compound; symmetry; case; measured; functional; remark; result
Hg2MnS3; No. 119; biaxial ε_∥ = +1%, (100) plane; -; DFT (PBE); -; largest spin moment on one atom 4.297 μB
VSn2S2Se4; C2/m; -; -; PBE+D3(BJ); -; "lattice constant a 19.66 Å; lattice constant b 3.610 Å; lattice constant c 5.701 Å; density 5.488 g/cm³; mean distance to the nearest neighbour 2.547 Å; β of the conventional cell 90.39 °"
Ge5Pb; No. 119; -; -; PET-MAD-S 1.6 (machine-learned potential); -; "shear modulus (Hill average) 28.64 GPa; Young's modulus (Hill average) 73.09 GPa; elastic constant C11 95.16 GPa; elastic constant C12 29.20 GPa; elastic constant C13 39.51 GPa; elastic constant C33 82.78 GPa"
CaGa2S4; No. 66; -0.75% uniaxial deformation along [100]; unstrained CaGa2S4 (P21/c): volume = 22.55 Å³/atom (270 K, diffraction); DFT (PBEsol); -; volume 21.3 Å³/atom
AlN2Y; No. 166; -; -; DFT-LDA; -; "hole mass (harmonic mean over directions) 0.451 m_e; shear modulus (Hill average) 106.8 GPa; Young's modulus (Hill average) 273.0 GPa; elastic constant C11 362.2 GPa; elastic constant C12 140.2 GPa"
HfO6Zr2; No. 5; -1% uniaxial deformation along [001]; -; DFT (PBE); -; "longest distance from O to its first shell of neighbours 1.963 Å; mean transverse strain 0.436 %"
Al3O8ScZn2; No. 166; -; -; SevenNet-0 (machine-learned potential); -; elastic constant C44 68.97 GPa
ReSe4W; -; two-dimensional (2D) nanosheet; -; DFT (r2SCAN); -; density of states within about 0.2 eV of the Fermi level 0.355 states/eV per atom
3C-CSi; No. 216; -; formation enthalpy = -65.3 kJ/mol (β, cubic, 298 K); r²SCAN+rVV10; doubtful: it includes the strain energy of another functional's geometry; energy of formation -0.36 eV/atom
GeSiO4; C2; +0.8% biaxial strain in the (001) plane; -; GLLB-SC; doubtful; hole mass (harmonic mean over directions) 4.408 m_e
WSnS4; Pmma; +1% uniaxial strain along [010], other dimensions held; -; r²SCAN+rVV10; doubtful: it relaxed to a cell whose proportions differ from the given one's by over 8%; "density of states within about 0.4 eV of the Fermi level 0.285 states/eV per atom; energy relative to the unstrained cell 0.955 meV/atom; uniaxial stress, positive in tension 1.496 GPa"
B2FeNi; No. 38; -2.4% uniaxial deformation along [010]; -; PET-OMat-S (machine-learned potential); -; volume 7.9 Å³/atom
GeO8Si3; No. 5; +1.6% uniaxial deformation along [010]; -; PBEsol+D3; -; mean electron mass 0.70 m_e
HfSn2Se6; -; sheet, +0.75% biaxial strain in its plane; -; DFT (PBEsol); -; ionization energy 5.88 eV
C3Ge2Hf4Pb; No. 160; at a pressure of 6 GPa; -; r²SCAN+rVV10; -; volume 18.5 Å³/atom
AsO4Sc; No. 82; -; -; DFT (PBEsol); -; energy of formation -2.15 eV/atom